## RuFeLaSi2 in I-4m2
r²SCAN results
first-neighbor distance r(Fe–Si): 2.38 Å
first-neighbor distance r(Ru–Si): 2.38 Å
first-neighbor distance r(La–Si): 3.20 Å

## lepidocrocite (FeO2H) in Cmc21
r2SCAN+U+rVV10 results
average QTAIM atomic volume of Fe: 7.7 Å³
average QTAIM atomic volume of O: 13.8 Å³
average QTAIM atomic volume of H: 1.5 Å³

## BiCa2 in P4/nmm
r2SCAN+rVV10 results
first-neighbor distance r(Ca–Bi): 3.23 Å

## SrB2O4 in Cc
r²SCAN results
conduction-band density-of-states effective mass: 0.56 mₑ
effective density of states in the conduction band at 300 K: 1e+19 cm^-3
CB1–CB2 separation: 0.59 eV
effective mass (holes): 8.0 mₑ
DOS effective mass m*_DOS (holes): 12 mₑ
300 K effective density of valence-band states N_V: 1.1e+21 cm^-3

## InRh4Y5 in P4/mmm
r²SCAN results
mean atomic volume: 21.3 Å³/atom

## WDyBa2O6 in C2/m
r2SCAN+U results
heat of formation: -3.17 eV/atom

## CaGeTe2 in R-3m
r2SCAN+rVV10 results
first-neighbor distance r(Ge–Te): 3.02 Å
first-neighbor distance r(Ca–Te): 3.16 Å

## Fe2NiP in I-4
r²SCAN results
V_zz(Ni): -3.20 ×10²¹ V/m²
nickel electric field gradient (EFG) asymmetry parameter: 0.26
modulus of the nickel nuclear quadrupole coupling e²Qq/h: 12.5 MHz
frequency of the uppermost Ni NQR line: 6.34 MHz
V_zz(P): 1.40 ×10²¹ V/m²
phosphorus electric field gradient (EFG) asymmetry parameter: 0.66

## Ga5Pd5La2 in Pmmm
r²SCAN results
real relative permittivity (n² − k²) at 633 nm: -3.3
imaginary dielectric function ε_2(633 nm): 12

## In3Mg2Sr2 in Cmcm
r²SCAN results
heat of formation: -0.42 eV/atom

## Al7Co2Y3 in R-3m
r²SCAN results
mean net atomic charge of Y from Bader analysis: 1.47 e
mean net atomic charge of Co from Bader analysis: -2.82 e
mean net atomic charge of Al from Bader analysis: 0.18 e

## CoSc4 in I41/amd
r²SCAN results
resistivity–mean free path product along the worst axis: 25.1 ×10⁻¹⁶ Ω m²
current spin polarization: 30 %

## Ag2RhMg4 in R-3m
r²SCAN results
mean net atomic charge of Mg from Bader analysis: 1.51 e
mean net atomic charge of Rh from Bader analysis: -2.06 e
mean net atomic charge of Ag from Bader analysis: -1.98 e

## TaBaCsSe4 in P21/m
r2SCAN+rVV10 results
centroid of the occupied Se 4p PDOS (E_VBM = 0): -1.67 eV

## orthorhombic Ta2CuO6
r2SCAN shifted to the HSE06 gap results
lowest photon energy with direct absorption coefficient α_dir ≥ 1 μm⁻¹: 3.60 eV
computed offset of the absorption onset above the band gap: 0.46 eV
lowest photon energy with direct absorption coefficient α_dir ≥ 10 μm⁻¹: 3.88 eV
direct absorption coefficient at 589 nm: 0.00 per μm
limiting efficiency of a 0.5-micrometre-thick solar cell based on the direct absorption spectrum: 0.9 %

## C24H38Br2NiO2P2 in P-1
r2SCAN+rVV10 results
3d-projected electron count per Ni site in the occupied bands: 8.8
centroid of the occupied Ni 3d PDOS (E_VBM = 0): -0.96 eV
1s-projected electron count per H site in the occupied bands: 0.7
centroid of the occupied H 1s PDOS (E_VBM = 0): -5.42 eV
2p-projected electron count per C site in the occupied bands: 3.0
centroid of the occupied C 2p PDOS (E_VBM = 0): -5.10 eV

## Ag5Br2F3 in C2/m
r²SCAN results
first-neighbor distance r(Ag–F): 2.38 Å
first-neighbor distance r(Ag–Br): 2.74 Å

## Cr4Se3S3 in R3
r²SCAN results
V_zz(Se): 7.47 ×10²¹ V/m²
selenium electric field gradient (EFG) asymmetry parameter: 0.36
V_zz(S): 3.70 ×10²¹ V/m²
sulfur electric field gradient (EFG) asymmetry parameter: 0.24
modulus of the sulfur nuclear quadrupole coupling e²Qq/h: 6.21 MHz
frequency of the uppermost S NQR line: 3.14 MHz

## Ti2Sc2SbAs in I4mm
r²SCAN results
mean atomic volume: 19.5 Å³/atom

## cristobalite-type BPO4 in I-4
r²SCAN results
first-order pressure coefficient of the electronic gap: 70.3 meV/GPa
computed change in band gap per unit volumetric strain: -4.21 eV
computed volume deformation potential of the minimum direct band gap: -7.07 eV
modulus of hydrostatic compression: 60.0 GPa
observed: bulk modulus = 56 GPa (powder, high-pressure X-ray diffraction)

## Pu2SrRb3O9 in Cm
r2SCAN shifted to the HSE06 gap results
computed offset of the absorption onset above the band gap: 0.03 eV
lowest photon energy with direct absorption coefficient α_dir ≥ 10 μm⁻¹: 3.61 eV
direct absorption coefficient at 589 nm: 0.00 per μm
limiting efficiency of a 0.5-micrometre-thick solar cell based on the direct absorption spectrum: 11.9 %

## Hg2PbTl2Se4 in C2/m
r2SCAN+rVV10 results
6s-projected electron count per Tl site in the occupied bands: 1.9
centroid of the occupied Tl 6s PDOS (E_VBM = 0): -4.78 eV
6p-projected electron count per Tl site in the occupied bands: 1.0
6s-projected electron count per Pb site in the occupied bands: 2.0
centroid of the occupied Pb 6s PDOS (E_VBM = 0): -7.37 eV
6p-projected electron count per Pb site in the occupied bands: 1.7

## Ga3Co2Zr3 in Cmcm
r²SCAN results
mean net atomic charge of Zr from Bader analysis: 1.48 e
mean net atomic charge of Co from Bader analysis: -0.99 e
mean net atomic charge of Ga from Bader analysis: -0.83 e

## Pd6Ni2Mn in C2/m
r²SCAN results
modulus of the nickel nuclear quadrupole coupling e²Qq/h: 10.0 MHz
frequency of the uppermost Ni NQR line: 5.03 MHz